Computed values

GaNb4B [P4/mcc, tetragonal] was studied in DFT-r2SCAN, where its ⟨ε2^inter⟩ (800–2500 nm) equals 39.
Within DFT-r2SCAN, IrV12Si3 [Pmmm, orthorhombic] is found to have a small-sphere absorption in water over the 400–700 nm range of 11 μm²/μm³ and a small-sphere absorption in water over the 700–1350 nm range of 3.0 μm²/μm³.
MnRaF6 [R-3m, rhombohedral] was studied in r²SCAN+U, where its hull distance equals 0.0 meV/atom, its ρ equals 5.62 g cm⁻³ and its SOC-corrected formation energy equals -3.272 eV per atom.
Within DFT-r2SCAN, In2Pd2Sc [P-3m1, trigonal] is found to have an interband ε2 at 0.5 eV of 18, an interband ε2 at 0.75 eV of 9.1, an interband ε2 at 1 eV of 8.4, an interband ε2 at 1.25 eV of 14, an interband ε2 at 1.5 eV of 19 and an interband ε2 at 2 eV of 20.
ordered Rb1.5Na0.5CO3 [P-3m1, trigonal] was studied in DFT-r2SCAN, where its energy spacing of the two uppermost valence bands equals 0.06 eV.
Measurements on GaAs0.5P0.5 (alloy, F-43m) find a band gap of 2.0 eV (300 K). CuPt-ordered GaAs0.5P0.5 [R3m, rhombohedral] was studied in GW (G₀W₀@r²SCAN), where its calculated bandgap equals 2.04 eV.
Sn-119 Mossbauer data on SnZrHf2N [Cmcm, orthorhombic] was studied in DFT-r2SCAN, where its Sn Mössbauer isomer shift with respect to CaSnO3 or SnO2 equals 1.66 mm/s, its quadrupole splitting ΔEQ of Sn equals -1.08 mm/s, its Vzz at the Sn nucleus equals 12.9 ×10²¹ V/m² and its quadrupole asymmetry parameter for tin equals 0.33.
Within r²SCAN+U+rVV10, TcCu2CsBr8 [C2/m, monoclinic] is found to have a magnetic moment of 0.00 μB per atom.
Within DFT-r2SCAN, AuRh5Y6 [Cmmm, orthorhombic] is found to have a DOS at the Fermi level of 0.53 per eV per atom.
Within DFT-r2SCAN, ZrZn4 [Fm-3m] is found to have a DOS at the Fermi level of 0.23 per eV per atom.
Sc2Rh5SnSi2 [P4/mbm] was studied in DFT-r2SCAN, where its small-sphere absorption in water over the 400–700 nm range equals 15 μm²/μm³ and its small-sphere absorption in water over the 700–1350 nm range equals 4.7 μm²/μm³.
Within r²SCAN+rVV10, HgCsCl3 [P3_2, trigonal] is found to have a hull distance of 0.0 meV/atom, a crystal binding energy relative to isolated atoms of 2.59 eV per atom, a ρ of 4.74 g cm⁻³ and a SOC-corrected formation energy of -1.499 eV per atom.
Within DFT-r2SCAN, ZrTiSi2 [P21/m] is found to have an interband ε2 at 3 eV of 14 and an interband ε2 at 5 eV of 13.
Within DFT-r2SCAN, FeTiAs [P-62m, hexagonal] is found to have an intraband plasma frequency of 1.71 eV, a Fermi velocity vF (rms) of 1.78 ×10⁵ m/s, a figure of merit ρ0λ of 32.1 ×10⁻¹⁶ Ω m², a plasma frequency along the direction where it is lowest of 1.23 eV, a largest principal plasma frequency of 2.41 eV and a resistivity–mean free path product along the best axis of 17.6 ×10⁻¹⁶ Ω m².
Sn4MnTe5 [I4, tetragonal] was studied in r²SCAN+rVV10, where its electron effective mass equals 0.28 m_e.
Within DFT-r2SCAN, Ag2SbAsS4 [Imma] is found to have an optical dielectric constant (real part, 633 nm) of 34 and an imaginary part of the dielectric constant at a wavelength of 633 nm of 24.
Within DFT-r2SCAN, CaRh6SiSb3 [P-6m2] is found to have a Vzz at the Sb nucleus of 11.9 ×10²¹ V/m², a quadrupole asymmetry parameter for antimony of 0.84, a modulus of the antimony nuclear quadrupole coupling e²Qq/h of 157 MHz and a highest Sb NQR frequency of 42.5 MHz.
Within DFT-r2SCAN, AlIr2Mg2 [P4/mbm, tetragonal] is found to have a shear modulus of 60.8 GPa, a Young's modulus of 158 GPa, a lateral contraction ratio ν of 0.30, a ρ of 9.13 g cm⁻³, a bulk modulus of elasticity of 125 GPa and an elastic anisotropy index Aᵁ of 0.92.
Within r²SCAN+rVV10, SrCs2GeCl6 [Fm-3m, cubic] is found to have a cell volume per atom of 32.2 Å³/atom.
GaCo2Ti2 [Immm, orthorhombic] was studied in DFT-r2SCAN, where its bulk modulus B equals 173 GPa.
Al2Mg5Ba [Immm, orthorhombic] was studied in DFT-r2SCAN, where its bulk resistivity times mean free path along the axis where the product is largest equals 20.9 ×10⁻¹⁶ Ω m².
C6H8N10S2Zn [P-1] was studied in r²SCAN+rVV10, where its bulk modulus B equals 15 GPa.
Within DFT-r2SCAN, ordered K1.5Na0.5PtO3 [C2/m, monoclinic] is found to have a calculated bandgap of 1.81 eV.
Within r²SCAN shifted to the HSE06 gap, NbAgNa2Se4 [I-42m, tetragonal] is found to have a calculated absorption threshold measured from the band-gap energy of 0.20 eV, an E_onset (direct absorption, α = 10/μm) of 2.11 eV, an optical absorption coefficient for vertical transitions at a wavelength of 589 nm of 9.5 per μm and a theoretical maximum power conversion efficiency of a 0.5 μm thick solar cell from direct absorption of 22.9 %.